crystal; space group; case; experiment; theory; remark; result
zinc-blende BP; -; +0.8% (001) biaxial strain; unstrained BP (F-43m): volume = 11.77 Å³/atom (diffraction); PW91; -; average volume per atom 11.9 Å3/atom
ordered Ge0.6Si0.4; R3m; +3% (100) biaxial strain; -; PBEsol; -; "unit-cell parameter c 49.76 Å; ρ 4.005 g/cc; mean nearest-neighbour (NN) spacing 2.425 Å; shortest bond length from Si to its first coordination sphere 2.395 Å; longest Si–X distance (X = first-shell neighbor) 2.468 Å; strain component in the direction normal to (100) -1.466 %"
Al7 As4 Sb3; R3m; +0.5% (0001) biaxial strain; -; PBE; -; "cell parameter a 4.225 Å; unit-cell parameter c 71.98 Å; ρ 3.823 g/cc; mean nearest-neighbour (NN) spacing 2.539 Å; shortest bond length from Al to its first coordination sphere 2.487 Å; longest Al–X distance (X = first-shell neighbor) 2.685 Å"
Ga1 In1 N3 Y1; Imm2; -; -; PBE; -; me* 0.08 m0
Fe1 Sb2; Pnnm; -; -; PBE+SOC; doubtful; density of states N(E) averaged over approximately EF ± 0.2 eV 0.384 states/eV per atom
ordered Sn0.5Ge1.5SiN4; Pm; ε_[100] = +0.8%, uniaxial; -; PBEsol; -; "E_strain 0.306 meV atom⁻¹; σ (uniaxial, tension positive) 1.113 GPa"
InGaAl4P6; C222; -1.5% uniaxial strain along [010]; -; HSE06@PBE; -; theoretical minimum direct energy gap 2.329 eV
ordered Si0.375Ge0.625; P-43m; -; -; PBE; -; lowest zone-centre optic mode frequency (negative when imaginary) 88.61 1/cm
ordered Na0.5Li0.5S; P3m1; +1.5% (0001) biaxial strain; -; PBEsol; doubtful: the differences between the cells may be largely numerical noise or rounding; me* 0.57 m0
InGaPAs; Cm; +1.5% uniaxial strain along [010], other dimensions held; -; revPBE; -; theoretical minimum direct energy gap 0.501 eV
C1 N5 Ti6; C2/m; -; -; r2SCAN; -; average volume per atom 9.6 Å3/atom
Nb1 S4 V1; Cmmm; -; -; PBE; -; "cell parameter a 8.305 Å; b-axis length 8.380 Å; unit-cell parameter c 3.315 Å; ρ 3.917 g/cc; mean nearest-neighbour (NN) spacing 2.377 Å; shortest bond length from Nb to its first coordination sphere 2.420 Å"